monoclinic EuIn₄ (C2/m, monoclinic), (110) slab, 8.8 Å thick layer by PBEsol -> surface energy 0.7 J m-2
orthorhombic IrMgP (Pnma, orthorhombic) by LDA -> density of states within about 0.4 eV of the Fermi energy 0.329 states/eV per atom
orthorhombic HMgN (Ama2, orthorhombic) by PBEsol -> atomic volume 10 Å³ per atom; vs measured: HMgN (P6/m): volume = 11.87 Å³/atom (300 K, diffraction)
monoclinic Ni₃Si₈Ti (C2/m, monoclinic), Sb_Si center (site 2 of 4), on 1 of 24 sublattice sites by r2SCAN -> substitutional energy 2.0 eV
cubic AsFe₃ (Pm3̄m, cubic), (111) slab, 4.1 Å thick layer by HSE06 -> calculated band-gap energy 0.0 eV
orthorhombic CN₃Ti₄ (Cmmm, orthorhombic), F_N center (site 1 of 2), dopant: F, 16.7% by PBEsol+DMFT -> largest lasting magnetic moment of any d shell in the paramagnetic regime 0.068 Bohr magnetons, largest equal-time local magnetic moment of any d shell 1.477 Bohr magnetons
orthorhombic BiLaTe (Pnma, orthorhombic) by MS1 (remark: doubtful: it includes the strain energy of another functional's geometry) -> formation energy from the elements -1.2 eV per atom
PbBrI (Pnma), (110) surface, 10.0 Å film by HSEsol (remark: doubtful: it includes the strain energy of another functional's geometry) -> surface energy 0.2 J m-2
tetragonal Ca₆Se₈Y (I4/mmm, tetragonal), Cd_Ca center, on 1 of 12 sublattice sites by PBEsol -> density of states within about 0.4 eV of the Fermi energy 0.401 states/eV per atom
Zr2Sn (Pnma), neutral Zr vacancy (site 1 of 2), 24-atom cell by PBEsol -> density of states within about 0.4 eV of the Fermi energy 0.904 states/eV per atom
trigonal Al₂C₂NbZr₃ (P3m1, trigonal), Nb_Zr⁰ center (site 1 of 3), relative to the pure elements, supercell of 32 atoms by PBEsol -> E_form 0.3 eV
monoclinic KO₃Ru (P2₁/c, monoclinic) by MACE-MPA-0 (machine-learned potential) -> modulus of rigidity (Hill average) 8.49 GPa, VRH Young's modulus 22.40 GPa, Poisson's ratio from the Hill-averaged bulk and shear moduli 0.319, longitudinal wave velocity of the polycrystalline aggregate 3.208 km/s, polycrystalline shear wave velocity 1.654 km/s, elastic Debye temperature θD 202.7 K
monoclinic AlAs₂In₂Sb (Cm, monoclinic) by PET-OMat-S (machine-learned potential) -> bulk elastic modulus 48 GPa
BaSrPtZn (R3m), neutral Ba-on-Sr antisite, 28-atom cell by LDA -> density of states within about 0.4 eV of the Fermi energy 0.604 states/eV per atom
Fe6CoNi (R-3m), neutral Ni-on-Fe antisite (next to 3 Co, 4 Fe and 1 Ni), 32-atom cell by r2SCAN -> density of states within about 0.4 eV of the Fermi energy 0.551 states/eV per atom, spin polarization ratio near the Fermi energy -48.98 %, total magnetic moment per cell 74.53 Bohr magnetons, highest spin magnetic moment among all atomic sites 3.020 Bohr magnetons
BeGeSb2 (I-42d), (110) surface, 4.1 Å film by r2SCAN -> calculated lowest direct band-gap energy E_dir 1.032 eV
wolframite NiO₄W, (010) slab, 5.6 Å thick layer by r2SCAN (remark: not the ground state) -> EA 5.8 eV
orthorhombic MoNbW₂ (Immm, orthorhombic), (010) slab, 9.0 Å thick layer by MACE-MPA-0 (machine-learned potential) -> surface energy 2.9 J m-2
tetragonal LiO₄RbW (I4̄, tetragonal), (100) slab, 11.5 Å thick layer by MACE-MPA-0 (machine-learned potential) -> surface energy 0.3 J m-2
monoclinic ordered Mg₀.₂₅Cd₀.₅Zn₀.₂₅Te (Cm, monoclinic) by PBEsol -> hole effective mass mh* harmonically averaged over directions 0.230 mₑ
tetragonal Co₄P₂Zr (P4₂/mnm, tetragonal), v_P⁰ center, relative to the pure elements, supercell of 28 atoms by PBEsol -> E_form 4.2 eV
layered LiRhO2 (R-3m), neutral Rh-on-Li antisite, 28-atom cell, from the pure elements by HSE06 -> E_form 5.5 eV
orthorhombic HfMoO₁₆Zr₆ (I222, orthorhombic) by LDA -> calculated band-gap energy 0.0 eV
orthorhombic Ni₅Si₂ (Cccm, orthorhombic) by PBEsol -> density of states within about 0.4 eV of the Fermi energy 0.606 states/eV per atom, modulus of rigidity (Hill average) 52.03 GPa, VRH Young's modulus 144.8 GPa, Poisson's ratio from the Hill-averaged bulk and shear moduli 0.391, longitudinal wave velocity of the polycrystalline aggregate 6.152 km/s, polycrystalline shear wave velocity 2.600 km/s
CsCl-type InRh (Pm3̄m, cubic), Fe_In center, on 1 of 16 sublattice sites by r2SCAN+rVV10 -> substitutional energy 0.8 eV
TaNb2Mo2Si10 (Fmmm), (001) surface, 11.4 Å film by MACE-MPA-0 (machine-learned potential) -> surface energy 1.8 J m-2
tetragonal Cu₂LuSi₂ (I4/mmm, tetragonal), (100) slab, 3.9 Å thick layer by PBEsol -> work function φ 4.2 eV
monoclinic AgAuGa₂Mg₂Zr (P2/m, monoclinic) by LDA -> reflectance R at λ = 589 nm 50.30 %, real part of the complex refractive index at 589 nm 3.406, real part of the complex refractive index at 193 nm 0.899, imaginary part of the refractive index at 193 nm 1.839
monoclinic Mo₇V₅ (C2/m, monoclinic), (100) slab, 12.9 Å thick layer by r2SCAN+SOC -> calculated band-gap energy 0.0 eV
BaPtAuBi2 (P21/m), (100) surface, 10.0 Å film by LDA -> work function φ 3.6 eV
hexagonal Mg₃Pt₃Zn₂ (P6₃/mcm, hexagonal), Ga_Zn center, on 1 of 8 sublattice sites by GAM -> density of states within about 0.4 eV of the Fermi energy 0.389 states/eV per atom
tetragonal Hf₅N₇Zr₂ (I4/mmm, tetragonal) by r2SCAN -> density of states within about 0.4 eV of the Fermi energy 0.298 states/eV per atom